Computed values

- tetragonal Ti₅SbP₂ (space group I4/mcm): r²SCAN spectral reflectance R(λ) at 450 nm 42 %, spectral reflectance R(λ) at 550 nm 49 %, spectral reflectance R(λ) at 633 nm 54 %, spectral reflectance R(λ) at 650 nm 54 %
- orthorhombic Ni₂RhB (space group Cmcm): r²SCAN total magnetic moment per atom 0.14 μB/atom
- tetragonal Tl₂CdGeS₄ (space group I4̄2m): r²SCAN+rVV10 valence-band separation Ev1 − Ev2 0.88 eV
- tetragonal MgWIr₂ (space group P4/mmm): r²SCAN (remark: metallic, and in good metals electrons carry most of the heat) Pugh's ratio B/G 1.60, vl 4.84 km s⁻¹, transverse sound velocity 2.82 km s⁻¹, average sound velocity 3.13 km s⁻¹, ΘD 378 K, minimum lattice thermal conductivity 0.96 W m-1 K-1
- triclinic Tl₂MnPuCl₈ (space group P1̄): r²SCAN+U formation energy relative to the convex hull 38 meV/atom, mass per unit volume 4.37 g/cc
- orthorhombic KVO₃ (space group Pbcm): HSE06 calculated smallest direct band-gap energy Eg,dir 4.65 eV, bandgap calculated with spin–orbit coupling (SOC) 4.65 eV [expt.: band gap 3.1 eV (powder, 295 K, diffuse reflectance)]
- Nb4O5 (space group P42/nmc): r²SCAN average Nb Bader charge 1.62 e, average O Bader charge -1.29 e
- tetragonal YPd₅Al (space group P4/mmm): r²SCAN Y 4d projected DOS at the Fermi level (states/eV per Y atom) 0.48, Pd 4d projected DOS at the Fermi level (states/eV per Pd atom) 0.091, Al 3p projected DOS at the Fermi level (states/eV per Al atom) 0.35
- orthorhombic Rb₃LuP₂ (space group Ibam): r²SCAN+rVV10 EFG Vzz (Lu) -15.5 ×10²¹ V/m², (Vxx − Vyy)/Vzz at the Lu site 0.22, magnitude of the Lu quadrupole coupling constant 1306 MHz, max. NQR freq. (Lu) 279 MHz, EFG Vzz (P) 2.15 ×10²¹ V/m², (Vxx − Vyy)/Vzz at the P site 0.07
- monoclinic C₈H₇BrO₃ (space group C2/c): HSE06 calculated smallest direct band-gap energy Eg,dir 3.69 eV, bandgap calculated with spin–orbit coupling (SOC) 3.68 eV
- orthorhombic BaSr₂PbO₅ (space group Immm): r²SCAN + spin-orbit coupling energy separation of the spin-split valence bands 0.00 meV, valence-band spin-splitting strength αv 0.00 eV Å, conduction-electron spin splitting 0.00 meV, linear spin-splitting coefficient of the conduction band 0.00 eV Å
- monoclinic Sc₂Mo₃Si₄ (space group P2₁/c): r²SCAN CIE L* 76, redness (a*) 0.00, color parameter b* 1, C* value in CIELAB color space 1
- C7H11N3O3 (space group P-1): r²SCAN + spin-orbit coupling energy separation of the spin-split valence bands 0.00 meV, valence-band spin-splitting strength αv 0.00 eV Å, conduction-electron spin splitting 0.00 meV, linear spin-splitting coefficient of the conduction band 0.00 eV Å
- rhombohedral Ba₃CaAl₈ (space group R3m): r²SCAN elastic stiffness constant C11 92.9 GPa, elastic stiffness constant C12 24.4 GPa, elastic stiffness constant C13 23.6 GPa, elastic stiffness constant C33 91.9 GPa, elastic stiffness constant C44 31.9 GPa, elastic stiffness constant C14 -2.0 GPa
- monoclinic InIBr (space group C2): r²SCAN+rVV10 conduction-band density-of-states effective mass 6.5 m_e, NC (300 K) 4.2e+20 cm^-3, E_CB2 − E_CB1 0.95 eV, effective hole mass 0.62 m_e, mdh* 0.63 m_e, Nv at 300 K 1.2e+19 cm^-3
- rhombohedral Li₃Pu₃TaS₈ (space group R3̄m): r²SCAN calculated E_gap 0.00 eV